With DFT-PBEsol, we obtain for a substitutional iron impurity at the nickel site in NiZnAl4 (I422, No. 97) (1 out of 4) an a-axis lattice constant of 6.068 Å, a c-axis lattice parameter of 4.745 Å, an average distance from the impurity site to the 10 nearest atoms of 2.511 Å and a change in average atomic volume of -0.223 %. With LDA (VWN), we obtain for SnPtS4 (P2/m, No. 10) a hole effective mass mh* harmonically averaged over directions of 0.451 m_e. Calculations on Sc2TiSiO7 (Cm) with DFT-PBEsol yield an average distance from Si to its 4 nearest neighbors of 1.649 Å and an average distance from Ti to its 4 nearest neighbors of 1.823 Å. Calculations on the (11-20) surface of SnSi5 (P3m1) (8.0 Å film, hydrogen-capped) with PBE0 yield an E_vac − E_CBM of 2.96 eV. With DFT-PBEsol, we obtain for BiSbSTe2 (Cm, No. 8) an a-axis lattice constant of 19.66 Å, a unit-cell parameter b of 4.187 Å, a c-axis lattice parameter of 7.267 Å, a density of 6.919 g/cm3, a mean NN distance of 2.912 Å and a lattice angle β of the conventional cell of 97.31 degrees. Calculations on the (110) surface of Ru2PtNi (P4mm) (3.8 Å film) with DFT-r2SCAN yield a mean density of states in a window of roughly ±0.2 eV centred on EF of 1.433 states/eV per atom. Calculations on a (100)-oriented surface of W2MoSi6 (Fmmm, No. 69) (9.1 Å thick) with DFT-PBEsol yield an E_surf of 2.51 J/m^2. Calculations on a sheet of MgTiO3 (magnesium metatitanate) with WC yield a VBM depth below vacuum of 5.14 eV. With PET-OMat-S (machine-learned potential), we obtain for the (001) surface of FeNi2 (P2/m) (18.1 Å film) an E_surf of 2.20 J/m^2. Calculations on a (110)-oriented surface of B2 nickel monoaluminide (Pm-3m, No. 221) (12.0 Å thick) with DFT (LDA) yield a work function φ of 4.97 eV. Experiment gives it a work function of 4.8 eV (single crystal, (110) face). Calculations on Al substituting for Si (site 3 of 3) in Ti3Ta2Si3 (Ama2) (1 in 12) with DFT-PBEsol yield a mean density of states in a window of roughly ±0.4 eV centred on EF of 0.742 states/eV per atom. With DFT-PBEsol, we obtain for Cr4MnVO8 (F-43m) (remark: not the ground state) a V/N of 10.5 Å3/atom.